Formula, Symmetry, System, Functional, Remark, Result, measured
rhombohedral GeTe, -, "(11-20) face, 6.3 Å thick film", DFT-PBE, -, ionisation energy 5.0 eV, -
Sn₃GeTe₂Se₂, #8, -, DFT-HSE06, doubtful: it includes the strain energy of another functional's geometry, energy relative to the composition-weighted average of Sn₃GeTe₄ and Sn₃GeSe₄ in their R3m forms 19.31 meV per atom, -
SnGe₄C₅, #22, -, GFN1-xTB (tight binding), -, calculated E_gap 2.4 eV, -
scandium indium nitride Sc₄InN₅, #166, "neutral Nᵢ, supercell of 30 atoms", DFT-PBEsol, -, maximum host-atom displacement 0.591 Å, -
intermetallic Ru₂Ir, #12, "(001) face, 18.7 Å thick film", DFT-PBE, -, average nearest-neighbor distance 2.630 Å; z_max − z_min of the slab's atomic positions 16.80 Å; shortest interatomic distance d_min 2.596 Å, -
magnesium oxide MgO, #225, "neutral v_Mg, supercell of 32 atoms", DFT (LDA), -, total spin moment m_s of the cell 2 μ_B; largest local magnetic moment (spin contribution) 0.216 μ_B, -
chromium selenide CrSe, #194, "(11-20) face, 3.7 Å thick film", DFT-PBEsol, not the ground state, electron work function 4.2 eV, -
intermetallic KNaGa₃, #139, -, DFT (LDA), doubtful: the cell and its end members may not have kept one structure, energy relative to the composition-weighted average of K₂Ga₃ and Na₂Ga₃ in their I4/mmm forms 9.094 meV per atom, -
cesium zirconium fluoride Cs₂ZrF₆, #164, -, DFT-r2SCAN, -, mean atomic volume 20 Å^3/atom, volume 19.81 Å³/atom (diffraction)
BiSbS₃, #11, "atomically thin sheet, layer count 2", PBEsol+D3(BJ), -, ionisation energy 5.9 eV, -
intermetallic HfRh₃, #221, "(111) face, 4.5 Å thick film", DFT-PBE, -, electron work function 4.6 eV, -
HfAl, P4/mmm, -, DFT-PBE, -, DOS within ~0.4 eV of E_F 0.727 states/eV per atom, -
rutile WO₂, #136, "(100) face, 10.0 Å thick film", DFT-PBE, -, surface energy γ 1.5 J m-2, -
Mn₂PAs, #26, "(010) face, 5.9 Å thick film", DFT-PBEsol, -, electron work function 3.8 eV, -
hafnium tantalum selenide HfTaSe₄, #10, "atomically thin sheet, number of layers: 1", PBE+D3(BJ), -, electron work function 4.8 eV, -
BaCaAl4, Pmmm, "neutral Al-on-Ca antisite, 24-atom cell, from the pure elements", DFT-r2SCAN, doubtful: it includes the strain energy of another functional's geometry, ΔE_f 2.2 eV, -